Calculated properties

In3AlBi4 in R3m was studied in DFT-PBEsol, where its volume equals 36.4 Å³/atom.

Within SevenNet-0 (machine-learned potential), Ga5YZn in P4/mmm is found to have a bulk modulus of 54 GPa.

Hf5Co in P4/mmm was studied in DFT-r2SCAN, where its volume equals 19.9 Å³/atom.

Ca2N4SnZr in P2/m (at p = 4 GPa) was studied in evGW0@PBEsol, where its calculated smallest direct gap equals 2.270 eV.

CaHg2Mg2 in I4/mmm (lattice fixed to that of CaMg2Au2) was studied in PET-MAD-S 1.6 (machine-learned potential) (remark: without LO-TO splitting), where its top optical phonon equals 307 cm-1.

HfSSe in P3m1 (under biaxial strain of +2% in the (0001) plane, other dimensions fixed) was studied in rVV10, where its calculated band gap equals 0.61 eV.

AgBSe2 in I-42d was studied in HISS, where its calculated band gap equals 2.96 eV.

Within DFT-PBEsol, Cd4Bi6O13 in Amm2 (on the lattice of Ca4Bi6O13) is found to have a lowest optical phonon at the zone centre (negative if imaginary) of 44.89 cm⁻¹, a mean electronic relative permittivity of 6.359 and a long-wavelength refractive index (mean over directions) of 2.522.

Within DFT-r2SCAN, zinc(II) chloride (ZnCl2) in I-42d is found to have a volume of 25.8 Å³/atom. As measured, ZnCl2 (P21/c) has a volume of 25.33 Å³/atom (diffraction).

GePb3Si2 in Cm was studied in HISS, where its density of states within about 0.4 eV of the Fermi level equals 0.042 states/eV per atom.

Within DFT-PBEsol, CaCuPtSi2 in I-4m2 (under biaxial strain of +2.4% in the (001) plane, other dimensions fixed) is found to have a density of states within about 0.2 eV of the Fermi level of 0.446 states/eV per atom, an energy relative to the unstrained cell of 13.62 meV/atom and a mean in-plane stress, positive in tension of 5.243 GPa.

Within PBEsol+DMFT, MoP4TaW2 in P3m1 is found to have a largest lasting moment of a d shell in the paramagnet of 0.095 μB, a largest instantaneous moment of a d shell of 1.726 μB and a mass enhancement of the quasiparticles of 1.028.